DFT results

With PBE+rVV10L, we obtain for TiSnS4 (space group P3m1) (under 1 GPa) (remark: doubtful: the gap is so narrow that the bands may be inverted) an electron effective mass of 0.69 mₑ.

With PET-OMAD-S (machine-learned potential), we obtain for wurtzite CdS (space group P63mc) (+2.4% uniaxial strain along [0001]) a strain energy of 2.970 meV atom⁻¹ and a tension-positive uniaxial stress of 1.627 GPa.

Calculations on MgIn (space group R-3m) with MACE-MPA-0 (machine-learned potential) yield an average volume per atom of 24.0 Å³/atom. Measurements on MgIn (P4/mmm) find a volume of 23.03 Å³/atom (diffraction).

With WC, we obtain for CoCuSn2 (space group Pmn21) a calculated VBM–CBM gap of 0.00 eV.

With GGA-PBE, we obtain for NbFe3 (space group Fm-3m) an average volume per atom of 12.8 Å³/atom.

With CHGNet 0.3.0 (machine-learned potential), we obtain for ZnSiP2 (space group I-42d) (on the lattice of ZnGeP2) a K_0 of 38 GPa. When unstrained ZnSiP2 (I-42d) is measured, the bulk modulus is 97.5 GPa (powder).

With GGA-PBEsol, we obtain for anatase-type ZrO2 (space group I41/amd) a formation energy from the elements of -3.62 eV/atom. Measurements on ZrO2 (α, monoclinic, P21/c) find a formation enthalpy of -263.04 kcal/mol, or -3.8022 eV/atom (single crystal, 298.15 K).

With LDA, we obtain for Th2Sb2SeS (space group P21/m) (under 3 GPa) an average DOS within approximately ±0.4 eV of the Fermi level of 0.574 states/eV per atom.

With PET-OMat-S (machine-learned potential), we obtain for Co2Pd2Mn (space group R3m) (biaxial ε_∥ = -1.2%, (0001) plane) a strain energy of 3.528 meV atom⁻¹ and a ⟨σ_∥⟩ (tension positive) of -3.457 GPa.

Calculations on Al5P2As3 (space group I-4m2) (-2% uniaxial strain along [100]) with r²SCAN yield a calculated E_g^dir of 1.820 eV.

With GGA-PBEsol, we obtain for LuTaO4 (space group Pmn21) (using the ScTaO4 cell parameters) (remark: doubtful) a hole conductivity effective mass (directional harmonic mean) of 2.517 mₑ.

With TPSS, we obtain for Zr10AlIn6Sn (space group P-31m) a formation energy from the elements of -0.37 eV/atom.

With GGA-PBE, we obtain for W2AuAl5 (space group P4/mmm) (under 15 GPa) a (V − V_0)/V_0 of -7.816 %.

Calculations on cubic WO3 with GGA-PBE yield an isotropic shear modulus μ (Hill approximation) of 126.5 GPa, a VRH Young's modulus of 323.6 GPa, a ν_H of 0.279, a polycrystalline longitudinal sound velocity of 7.752 km s⁻¹ and a polycrystalline shear wave velocity of 4.291 km s⁻¹.

Calculations on L10 MnPd (space group P4/mmm) (+1.8% shear strain between [100] and [001]) with LAK (remark: doubtful: the run may have ended in a false, metastable or unconverged electronic or spin state) yield an average DOS within approximately ±0.4 eV of the Fermi level of 0.323 states/eV per atom.

Calculations on Ge11C (space group P3m1) with SevenNet-0 (machine-learned potential) yield an average volume per atom of 21.4 Å³/atom.

With PET-OMat-S (machine-learned potential), we obtain for ordered Sn0.3Si0.7 (space group R3m) (biaxial ε_∥ = -1.6%, (0001) plane) an average volume per atom of 24.1 Å³/atom.

Calculations on SnS (space group Pnma) with GLLB-SC (remark: doubtful: the k-points may have missed a band edge, or a crossing of bands) yield a calculated VBM–CBM gap of 1.13 eV. When it is measured, the band gap is 1.08 eV (300 K, optical absorption).

Calculations on θ-Al2Cu (space group I4/mcm) (under 9 GPa) with r2SCAN+D4 yield an average DOS within approximately ±0.2 eV of the Fermi level of 0.298 states/eV per atom.

Calculations on Sr2GeTiO6 (space group P-3m1) with GGA-PBEsol (remark: doubtful) yield an electron effective mass of 1.70 mₑ.

With GGA-PBEsol, we obtain for Ga2AlN3 (space group P3m1) (P3m1 configuration, 33% heteroatomic pairs) a calculated E_g^dir of 2.413 eV. As measured, Ga2AlN3 (alloy, P63mc) has a band gap of 4.09 eV (film, photoluminescence peak).

With AM05, we obtain for Ru3Pd2Ge2Si3 (space group Cmmm) (remark: doubtful) an average DOS within approximately ±0.2 eV of the Fermi level of 0.312 states/eV per atom.

With GFN1-xTB (tight binding), we obtain for wurtzite GaP (space group P63mc) a K_0 of 69 GPa. As measured, GaP (F-43m) has a bulk modulus of 88.3 GPa.

With r²SCAN, we obtain for K3FeNi2F9 (space group P63/mmc) a calculated band gap on the k-point mesh, which may exceed the true gap (0 if below 0.1 eV) of 0.71 eV.